Computed values

| formula | symmetry | theory | remark | result | measured |
|---|---|---|---|---|---|
| GaNbO8V2 | #8 | HSE06 hybrid DFT | the magnetic order is undecided | site magnetic moment (max.) 0.75 Bohr magnetons; magnetization 0.16 T; energy gain of the FM state over the most stable alternative spin configuration 0.0 meV per magnetic atom | - |
| FeSiV6 | #200 | r2SCAN meta-GGA | - | site magnetic moment (max.) 1.51 Bohr magnetons; magnetization 0.00 T; spin polarization ratio at the Fermi energy (absolute value) 0.00 %; energy gain of the FM state over the most stable alternative spin configuration -5 meV per magnetic atom | - |
| BaNd2CuO5 | P4/mbm | r2SCAN meta-GGA | 4f moments left out; the magnetic order is undecided | site magnetic moment (max.) 0.61 Bohr magnetons; magnetization 0.09 T; energy gain of the FM state over the most stable alternative spin configuration 0.0 meV per magnetic atom | - |
| Co3NaO6 | #5 | r2SCAN+U | - | site magnetic moment (max.) 1.04 Bohr magnetons; magnetization 0.00 T | - |
| CaO10V4 | #25 | r2SCAN+U | - | site magnetic moment (max.) 0.69 Bohr magnetons; magnetization 0.00 T; energy gain of the FM state over the most stable alternative spin configuration -23 meV per magnetic atom | - |
| Ba15CrSn8Te24 | P1 | HSEsol | the magnetic order is undecided | site magnetic moment (max.) 3.80 Bohr magnetons; magnetization 0.02 T | - |
| MoO6V3 | #148 | r2SCAN+U | - | site magnetic moment (max.) 1.71 Bohr magnetons; magnetization 0.64 T; energy gain of the FM state over the most stable alternative spin configuration -32 meV per magnetic atom | - |
| Co2O6Sr3 | #167 | r2SCAN+rVV10 | the magnetic order is undecided | site magnetic moment (max.) 2.85 Bohr magnetons; magnetization 0.00 T; energy gain of the FM state over the most stable alternative spin configuration 0.0 meV per magnetic atom | saturation moment per atom = 0.4091 μB (powder, in a saturating field, SQUID magnetometry) |
| CuLi2O8W2 | #2 | r2SCAN+U | - | site magnetic moment (max.) 0.69 Bohr magnetons; magnetization 0.00 T; energy gain of the FM state over the most stable alternative spin configuration -2 meV per magnetic atom | ordered moment = 0.65 μB (for Cu, at 1.5 K, by neutron diffraction, on a polycrystal) |
| Cd3Cu8MoSe8Sn4Te8 | #8 | r2SCAN+rVV10 | the magnetic order is undecided | site magnetic moment (max.) 0.90 Bohr magnetons; magnetization 0.02 T; spin polarization ratio at the Fermi energy (absolute value) 20 %; energy gain of the FM state over the most stable alternative spin configuration -1 meV per magnetic atom | - |
| Al3Fe7 | #12 | r2SCAN meta-GGA | - | site magnetic moment (max.) 2.69 Bohr magnetons; magnetization 1.62 T; spin polarization ratio at the Fermi energy (absolute value) 11 %; energy gain of the FM state over the most stable alternative spin configuration 55 meV per magnetic atom | - |
| Ge2LiSr2 | #127 | r2SCAN meta-GGA | the magnetic order is undecided | site magnetic moment (max.) 0.05 Bohr magnetons; magnetization 0.02 T; spin polarization ratio at the Fermi energy (absolute value) 33 % | - |
| LiNiO4Sn | #74 | r2SCAN+U | - | site magnetic moment (max.) 1.02 Bohr magnetons; magnetization 0.15 T; energy gain of the FM state over the most stable alternative spin configuration 4 meV per magnetic atom | - |
| Cl24MoRh7Se36 | #1 | r2SCAN+rVV10 | the magnetic order is undecided | site magnetic moment (max.) 1.71 Bohr magnetons; magnetization 0.02 T; energy gain of the FM state over the most stable alternative spin configuration 0.0 meV per magnetic atom | - |
| PrZn8Ti7F48 | R-3 | r2SCAN meta-GGA | 4f moments left out; the magnetic order is undecided | site magnetic moment (max.) 0.06 Bohr magnetons; magnetization 0.01 T; spin polarization ratio at the Fermi energy (absolute value) 99 % | - |
| Fe3Ni | #123 | r2SCAN meta-GGA | - | site magnetic moment (max.) 3.02 Bohr magnetons; magnetization 2.34 T; spin polarization ratio at the Fermi energy (absolute value) 64 %; energy gain of the FM state over the most stable alternative spin configuration 53 meV per magnetic atom | - |
| As4Ca3Ni3O16 | #14 | r2SCAN+U | - | site magnetic moment (max.) 1.69 Bohr magnetons; magnetization 0.00 T; energy gain of the FM state over the most stable alternative spin configuration -3 meV per magnetic atom | - |
| O4SiV2 | #12 | r2SCAN+U | - | site magnetic moment (max.) 2.09 Bohr magnetons; magnetization 0.00 T; energy gain of the FM state over the most stable alternative spin configuration -240.6 meV per magnetic atom | - |
| half-Heusler IrMnSb | - | r2SCAN meta-GGA | the magnetic order is undecided | site magnetic moment (max.) 3.81 Bohr magnetons; magnetization 0.70 T; spin polarization ratio at the Fermi energy (absolute value) 17 %; energy gain of the FM state over the most stable alternative spin configuration 0.0 meV per magnetic atom | saturation moment per atom = 1.27 μB (C1_b half-Heusler) |
| GdVO3 | Pnma | r2SCAN+U | - | site magnetic moment (max.) 6.84 Bohr magnetons; magnetization 1.01 T; energy gain of the FM state over the most stable alternative spin configuration -17 meV per magnetic atom | - |
| manganese selenophosphate | #12 | r2SCAN+rVV10 | - | site magnetic moment (max.) 4.38 Bohr magnetons; magnetization 0.00 T; energy gain of the FM state over the most stable alternative spin configuration -47 meV per magnetic atom | MnPSe3 (R-3): ordered moment = 3.6 μB (for Mn, 1.5 K, neutron powder diffraction) |
| AsBiNiO5 | #2 | r2SCAN+U | - | site magnetic moment (max.) 1.71 Bohr magnetons; magnetization 0.00 T; energy gain of the FM state over the most stable alternative spin configuration -4 meV per magnetic atom | - |
| Ag7Cr8Hf8S32Sn | #42 | r2SCAN meta-GGA | the magnetic order is undecided | site magnetic moment (max.) 2.89 Bohr magnetons; magnetization 0.25 T; spin polarization ratio at the Fermi energy (absolute value) 75 %; energy gain of the FM state over the most stable alternative spin configuration 3 meV per magnetic atom | - |
| COTi4 | #74 | r2SCAN meta-GGA | the magnetic order is undecided | site magnetic moment (max.) 0.12 Bohr magnetons; magnetization 0.12 T; spin polarization ratio at the Fermi energy (absolute value) 2 %; energy gain of the FM state over the most stable alternative spin configuration 3 meV per magnetic atom | - |
| Ag16Cu8NiO32P7 | #1 | r2SCAN meta-GGA | the magnetic order is undecided | site magnetic moment (max.) 1.82 Bohr magnetons; magnetization 0.07 T; energy gain of the FM state over the most stable alternative spin configuration 0.0 meV per magnetic atom | - |
| Gd4Zr3O12 | P-1 | r2SCAN meta-GGA | the magnetic order is undecided | site magnetic moment (max.) 6.84 Bohr magnetons; magnetization 0.00 T; energy gain of the FM state over the most stable alternative spin configuration -3 meV per magnetic atom | - |
| Fe3GaSi2 | #191 | DFT (PBEsol) | - | site magnetic moment (max.) 1.46 Bohr magnetons; magnetization 0.00 T; spin polarization ratio at the Fermi energy (absolute value) 0.00 %; energy gain of the FM state over the most stable alternative spin configuration -18 meV per magnetic atom | - |
| Heusler Co2GeZn | - | r2SCAN+rVV10 | - | site magnetic moment (max.) 0.74 Bohr magnetons; magnetization 0.00 T; spin polarization ratio at the Fermi energy (absolute value) 0.00 %; energy gain of the FM state over the most stable alternative spin configuration -32 meV per magnetic atom | - |
| manganese(II) titanate-I | - | r2SCAN0 | - | site magnetic moment (max.) 4.21 Bohr magnetons; magnetization 0.00 T; energy gain of the FM state over the most stable alternative spin configuration -28 meV per magnetic atom | ordered moment = 4.55 μB (I, for Mn, neutron diffraction) |
| BiFeO6SrTi | #146 | r2SCAN meta-GGA | - | site magnetic moment (max.) 3.86 Bohr magnetons; magnetization 0.00 T; energy gain of the FM state over the most stable alternative spin configuration -21 meV per magnetic atom | - |
| W5MnB18 | P3m1 | r2SCAN meta-GGA | - | site magnetic moment (max.) 1.99 Bohr magnetons; magnetization 0.00 T; spin polarization ratio at the Fermi energy (absolute value) 0.00 %; energy gain of the FM state over the most stable alternative spin configuration -24 meV per magnetic atom | - |
| Co3Sn2Ti2 | #160 | r2SCAN meta-GGA | the magnetic order is undecided | site magnetic moment (max.) 1.38 Bohr magnetons; magnetization 0.00 T; spin polarization ratio at the Fermi energy (absolute value) 0.00 % | - |